Computed values

Calculations on HfSnPtSe<sub>6</sub> in #146 (at 1.5 GPa) with PBEsol yield a calculated band gap of 0.41 eV.
With r2SCAN, we obtain for Rb<sub>2</sub>MgSiS<sub>4</sub> in #121 an electron effective mass of 0.32 m₀.
With PBEsol, we obtain for Nb<sub>4</sub>CN in #119 a minimum optical phonon frequency ω<sub>min</sub> at the Γ point (imaginary modes negative) of 153.5 cm^-1.
With r2SCAN, we obtain for CsScS2 in C2/c a direction-averaged hole mass m<sub>h</sub> (harmonic mean) of 1.619 m₀.
With r2SCAN, we obtain for ordered SrBr<sub>0.5</sub>Cl<sub>1.5</sub> in #115 a volume per atom of 29.9 Å³ per atom.
With HISS, we obtain for ordered Ba<sub>0.5</sub>Sr<sub>0.5</sub>Cd<sub>2</sub>InGa in #38 a calculated band gap of 0.00 eV.
With SG4, we obtain for Ca<sub>2</sub>RhZn<sub>3</sub> in #166 a N(E) within ~0.2 eV of E<sub>F</sub> of 0.627 states/eV per atom.
With AM05, we obtain for CoZn in #221 a C12 of 185.4 GPa, a C44 of 169.1 GPa and a Poisson's ratio ν<sub>H</sub> in the Hill approximation of 0.318.
Calculations on CaPtN in P42/mmc with PBEsol yield a calculated band gap of 0.00 eV.
Calculations on ordered ZnS<sub>0.2</sub>Te<sub>0.8</sub> in #119 with MS1 yield an electron effective mass of 0.11 m₀.
With LDA, we obtain for CaBePH in #156 a direction-averaged hole mass m<sub>h</sub> (harmonic mean) of 0.321 m₀.
Calculations on LiZn<sub>2</sub>GaS<sub>4</sub> in #121 (at 5 GPa) with MACE-MPA-0 (machine-learned potential) yield a volume per atom of 18.9 Å³ per atom.
With HSE06, we obtain for W<sub>2</sub>VMo in #225 (remark: without LO-TO splitting) a highest optical phonon frequency at Γ of 304 cm^-1.
With PET-OMat-S (machine-learned potential), we obtain for YRh<sub>2</sub>B<sub>2</sub>C in #139 a heat of formation of -0.61 eV atom⁻¹.
With HSE06, we obtain for Sr<sub>2</sub>ZnTe<sub>2</sub>F<sub>2</sub> in #115 (+2.4% biaxial strain in the (100) plane) a calculated E<sub>g</sub>^dir of 2.319 eV.
Calculations on InAlS<sub>3</sub> in #160 with rev-vdW-DF2 yield a C33 of 44.82 GPa, a C44 of 11.98 GPa and a Poisson's ratio ν<sub>H</sub> in the Hill approximation of 0.279.
Calculations on TaW<sub>2</sub>Mo<sub>5</sub> in #139 with r2SCAN yield an ab-plane electron-phonon resistivity at 300 K of 4.639 μΩ cm, a phonon resistivity ρ<sub>ph</sub> parallel to c at T = 300 K of 4.608 μΩ cm, an electron-phonon mass enhancement parameter λ of 0.265 and an electronic mean free path at T = 300 K of 19.00 nm.
As measured, unstrained ScVO4 (I41/amd) has an optical gap of 3.49 eV (77 K, lowest band of the luminescence excitation spectrum). Calculations on scheelite-type scandium orthovanadate (-1.5% biaxial strain in the (001) plane) with DD-r²SCANH yield a calculated E<sub>g</sub>^dir of 4.434 eV.
With r²SCAN+D3(BJ)-ATM, we obtain for SbGaO<sub>3</sub> in #54 a minimum optical phonon frequency ω<sub>min</sub> at the Γ point (imaginary modes negative) of -103.2 cm^-1, a relative permittivity ε<sub>r</sub> (electronic contribution, averaged over directions) of 4.717 and a n<sub>∞</sub> (orientational average) of 2.172.
Calculations on kesterite copper cadmium germanium sulfide in #82 with PBEsol yield a heat of formation of -0.44 eV atom⁻¹.
Calculations on FeAu2Rh in I-4m2 (at 4 GPa) with PBEsol yield a net spin moment of 0.97 Bohr magnetons per atom.
With HISS+SOC, we obtain for Mg4SSe2Te in R3m an electron effective mass of 0.23 m₀.
Calculations on CsO2F2 in C2/m with PBEsol yield a volume per atom of 25.7 Å³ per atom.
With HSE06, we obtain for As2 Eu1 Mg2 in P-3m1, No. 164 a volume per atom of 24.6 Å³ per atom.